A neutral missing Mg atom (site 2 of 2) in rhombohedral Mg3Zn2O5 (magnesium zinc oxide) in R-3m (simulation box of 40 atoms) was studied in DFT (PBEsol) (remark: doubtful: the moment doesn't fit the electron count, so bands are partly filled on this k-mesh), where its calculated maximum gap around the Fermi energy equals 2.464 eV and its calculated gap between the highest occupied and lowest unoccupied levels equals 0.000 eV. Hg replacing Sr in cubic SrCl2 (1/16 substitution) was studied in hybrid DFT (HSE06), where its calculated maximum gap around the Fermi energy equals 4.586 eV and its calculated gap between the highest occupied and lowest unoccupied levels equals 4.586 eV. In the lab, undoped SrCl2 (Fm-3m) shows a band gap of 7.5 eV (Cl K and L2). trigonal ScCu2GaO4 (scandium copper gallium oxide) in P-3m1 was studied in r2SCAN0, where its calculated maximum gap around the Fermi energy equals 3.596 eV and its calculated gap between the highest occupied and lowest unoccupied levels equals 3.596 eV. Te replacing I in gamma-CuI in F-43m (1/16 substitution) was studied in DFT (r2SCAN), where its calculated maximum gap around the Fermi energy equals 1.659 eV and its calculated gap between the highest occupied and lowest unoccupied levels equals 0.000 eV. In experiments on undoped CuI (F-43m), the band gap is 3.0 eV. Within DFT (LDA), N substituting for O (4-fold site) in SnSiO4 in Cmmm (under +3% of biaxial strain in the (010) plane ({110} on the underlying tetragonal axes), 3.12% N) is found to have a calculated maximum gap around the Fermi energy of 0.722 eV and a calculated gap between the highest occupied and lowest unoccupied levels of 0.722 eV. Within HSE06@PBE, a neutral missing O atom (site 2 of 4) in trigonal CdZn3O4 (cadmium zinc oxide) in P3m1 (simulation box of 32 atoms) is found to have a calculated maximum gap around the Fermi energy of 0.983 eV and a calculated gap between the highest occupied and lowest unoccupied levels of 0.983 eV. Measurements on CdZn3O4 (alloy, P63mc) find a band gap of 2.46 eV (film, near-band-edge luminescence). A neutral Sc-on-Ta antisite in ScSi2TaO8 in I-4m2 (48-atom cell) was studied in DFT (LDA) (remark: doubtful: the moment doesn't fit the electron count, so bands are partly filled on this k-mesh), where its calculated maximum gap around the Fermi energy equals 3.322 eV and its calculated gap between the highest occupied and lowest unoccupied levels equals 0.000 eV. A neutral missing In atom in tetragonal InGaAl2N4 (indium gallium aluminum nitride) in P-42m (simulation box of 32 atoms) was studied in PBE0@PBE (remark: doubtful), where its calculated maximum gap around the Fermi energy equals 1.621 eV.